Computed values

When Ta2VMn (P4/mmm) is calculated with DFT (r2SCAN), the bulk modulus B0 is 179 GPa.
When Sc4CoAu3 (P4/mmm) is calculated with DFT (r2SCAN), the density of states at the Fermi level is 0.53 per eV per atom.
We ran DFT (r2SCAN) on ordered TiFeCoIn0.5Al0.5 (P-4m2) and found that its principal EFG component Vzz at the Fe site is -3.53 ×10²¹ V/m², its EFG asymmetry (Fe) is 0.36, its principal EFG component Vzz at the Co site is 0.92 ×10²¹ V/m², its EFG asymmetry (Co) is 0.49, its magnitude of e²qQ/h at the Co site is 9.30 MHz and its frequency of the uppermost Co NQR line is 1.94 MHz.
We ran DFT (r2SCAN) on NaMoO3(IO3) (P21) and found that its formation energy relative to the convex hull is 9 meV per atom, its cohesive energy (E_coh) is 4.22 eV/atom, its ρ is 4.22 g/cc and its SOC-corrected formation energy is -1.437 eV/atom.
We ran DFT (r2SCAN) on Nd2S3 (Pnma) and found that its effective electron mass in the c direction is 0.39 m_e, its effective electron mass in the b direction is 0.41 m_e and its electron effective mass me* along the a direction is 0.43 m_e.
We ran DFT (r2SCAN) on CZTS (I-4) and found that its bulk modulus B0 is 77 GPa. In experiments on Cu2ZnSnS4 (I-4), the bulk modulus is 74 GPa (ordered kesterite, 300 K, high-pressure powder XRD).
When TlZn3GaO6 (R3m) is calculated with r²SCAN + spin-orbit coupling, the r²SCAN bandgap including SOC is 0.93 eV.
When ordered Ba0.25Sr0.625Ca0.125 (Pbam) is calculated with DFT (r2SCAN), the E_form is -0.01 eV/atom.